Calculated properties

Calculations on C_Ge in GeSi5 (P-1, no. 2) (1 out of 4) with PBE yield a cell parameter a of 3.836 Å, a unit cell dimension b of 6.643 Å, a c-axis lattice parameter of 10.12 Å, an average distance from the dopant site to its 4 nearest neighbors of 2.067 Å and a volume change per atom of -5.302 %.
Calculations on AlGa2As3 (I-4m2) with PBE yield a cell parameter a of 4.060 Å, a c-axis lattice parameter of 17.20 Å, a mass per unit volume of 4.581 g/cm^3, a nearest-neighbor distance averaged over all atoms of 2.483 Å and an average distance d_avg from Al to the 4 nearest atoms of 2.480 Å.
Calculations on In_Cd in LiCdC12 (P6/mmm, no. 191) (1 out of 4) with PBEsol yield a cell parameter a of 4.287 Å, a c-axis lattice parameter of 10.16 Å, an average distance from the dopant site to its 12 nearest neighbors of 3.514 Å and a volume change per atom of -4.529 %.
Calculations on a thin film exposing the (100) face of Fe2Ni3 (roughly 7 Å in thickness, corresponding to a {211} face of the cubic parent) with PBE yield a cell parameter a of 2.513 Å, a unit cell dimension b of 6.195 Å, a nearest-neighbor distance averaged over all atoms of 2.434 Å and a z_max − z_min of the atomic positions of 6.258 Å.
Calculations on Bi_Te (next to 1 Cd and 3 Hg) in CdHg2Te3 (P3m1, no. 156) (1 out of 12) with r2SCAN yield a cell parameter a of 4.635 Å, a c-axis lattice parameter of 11.48 Å, an average distance from the dopant site to its 4 nearest neighbors of 2.846 Å and a volume change per atom of 0.299 %.
With PBE, we obtain for ordered Ge0.8Si0.2 (P-1, no. 2) a cell parameter a of 4.035 Å, a unit cell dimension b of 5.699 Å and a c-axis lattice parameter of 10.67 Å.
With PBEsol, we obtain for Cd_Ga (site 2 of 2) in defect chalcopyrite HgGa2Se4 (I-4, no. 82) (1 out of 10) a cell parameter a of 5.701 Å, a c-axis lattice parameter of 10.97 Å, an average distance from the dopant site to its 4 nearest neighbors of 2.629 Å and a volume change per atom of -0.089 %.
Calculations on trigonal Te (P3121) with PBEsol yield a cell parameter a of 4.301 Å, a c-axis lattice parameter of 5.960 Å, a mass per unit volume of 6.658 g/cm^3, a nearest-neighbor distance averaged over all atoms of 2.918 Å and a minimum interatomic distance of 2.918 Å. In the lab, it shows a = 4.457, c = 5.927 Å (hexagonal) and a density of 6.24 g/cm³ (hexagonal-rhombohedral, 293 K).
With r2SCAN, we obtain for P_Si (site 2 of 4) in ordered Sn0.125Si0.875 (P-4m2, no. 115) (1 out of 28) a cell parameter a of 3.951 Å, a c-axis lattice parameter of 11.04 Å, an average distance from the dopant site to its 4 nearest neighbors of 2.348 Å and a volume change per atom of -0.732 %.
With PBEsol, we obtain for PbCd2S3 (Imm2, no. 44) a cell parameter a of 4.183 Å, a unit cell dimension b of 13.13 Å, a c-axis lattice parameter of 6.016 Å, a mass per unit volume of 5.310 g/cm^3, a nearest-neighbor distance averaged over all atoms of 2.562 Å and a minimum interatomic distance of 2.511 Å.
Calculations on Zn_In in ordered Sc0.75In0.25N (Pmmm, no. 47) (1 out of 4) with PBE yield a cell parameter a of 3.227 Å, a unit cell dimension b of 4.548 Å, a c-axis lattice parameter of 6.421 Å, an average distance from the dopant site to its 6 nearest neighbors of 2.300 Å and a volume change per atom of -1.204 %.
Calculations on GaAl5P6 (Cm, no. 8) with PBE yield a cell parameter a of 14.43 Å, a unit cell dimension b of 3.887 Å and a c-axis lattice parameter of 9.274 Å.
With PBEsol, we obtain for Se substituting for N (next to 1 Si) in ZnSiN2 (R3m) (under -1.2% of biaxial strain in the (0001) plane (on the ordered crystal's own axes), 1 in 14) a cell parameter a of 3.022 Å, a c-axis lattice parameter of 16.00 Å, an average distance from the dopant site to its nearest neighbor of 2.224 Å and a volume change per atom of 2.736 %.
With PBE, we obtain for RhGe (Pnma) a cell parameter a of 5.711 Å, a unit cell dimension b of 3.357 Å, a c-axis lattice parameter of 6.484 Å, a mass per unit volume of 9.379 g/cm^3, a nearest-neighbor distance averaged over all atoms of 2.495 Å and a minimum interatomic distance of 2.495 Å. Experimentally, it has a = 5.704, b = 3.215, c = 6.504 Å (orthorhombic MnP-type, Pnma setting, single crystal X-ray diffraction, on the paper's own axes) and a density of 9.8 g/cm³.
Calculations on InSc2N3 (Amm2, no. 38) with PBEsol yield a cell parameter a of 4.564 Å, a unit cell dimension b of 3.717 Å and a c-axis lattice parameter of 19.35 Å.
With PBEsol, we obtain for B_C (site 3 of 5) in SiC (P3m1, no. 156) (doped with 5% boron) a cell parameter a of 3.090 Å, a c-axis lattice parameter of 12.71 Å, an average distance from the dopant site to its 4 nearest neighbors of 1.948 Å and a volume change per atom of 1.081 %.
With PBEsol, we obtain for Cd_Ca in CaNiH3 (R-3m, no. 166) (1 out of 7) a cell parameter a of 4.892 Å, a c-axis lattice parameter of 6.017 Å, an average distance from the dopant site to its 12 nearest neighbors of 2.542 Å and a volume change per atom of -1.365 %.
Calculations on Zn_Au in Au (I4/mmm, no. 139) ((001)-oriented, in-plane biaxial strain of +1.6%, 1 of 27 sites doped) with PBEsol yield a cell parameter a of 2.931 Å, a c-axis lattice parameter of 3.922 Å, an average distance from the dopant site to its 12 nearest neighbors of 2.848 Å and a volume change per atom of -0.973 %.
Calculations on ordered TaAs0.5P0.5 (Imm2, no. 44) with PBE yield a cell parameter a of 3.381 Å, a unit cell dimension b of 3.420 Å, a c-axis lattice parameter of 11.60 Å, a mass per unit volume of 11.58 g/cm^3, a nearest-neighbor distance averaged over all atoms of 2.562 Å and a minimum interatomic distance of 2.533 Å.
Calculations on Fe_Ga in ZB GaAs (1 out of 16) with r2SCAN yield a cell parameter a of 5.667 Å, an average distance from the dopant site to its 4 nearest neighbors of 2.427 Å and a volume change per atom of -0.101 %.
With PBE, we obtain for In_Sn in epsilon-Ag3Sn (doped with 12.5% indium) a cell parameter a of 4.870 Å, a unit cell dimension b of 6.095 Å, a c-axis lattice parameter of 5.215 Å, an average distance from the dopant site to its 12 nearest neighbors of 3.007 Å and a volume change per atom of -0.372 %.
With PBE+D3(BJ), we obtain for Bi_Te (site 1 of 2) in ordered In0.5Ga0.5Se0.5Te0.5 (P1, no. 1) (1 out of 8) a cell parameter a of 4.030 Å, a unit cell dimension b of 7.114 Å, a c-axis lattice parameter of 8.798 Å, an average distance from the dopant site to its 3 nearest neighbors of 2.832 Å and a volume change per atom of -0.404 %.
Calculations on LaCoAl4 (Pmma) with PBEsol yield a cell parameter a of 7.623 Å, a unit cell dimension b of 4.025 Å, a c-axis lattice parameter of 6.924 Å, a mass per unit volume of 4.780 g/cm^3, a nearest-neighbor distance averaged over all atoms of 2.534 Å and a minimum interatomic distance of 2.292 Å. As measured, LaCoAl4 (Pmma) has a = 7.701, b = 4.082, c = 7.023 Å (diffraction, on the paper's own axes) and a density of 4.61 g/cm³ (orthorhombic).
With r2SCAN+D3(BJ), we obtain for Cl_Te in PtSTe (P-3m1, no. 164) (1 out of 8) a cell parameter a of 3.759 Å, a c-axis lattice parameter of 10.46 Å, an average distance from the dopant site to its 3 nearest neighbors of 2.637 Å and a volume change per atom of 2.219 %.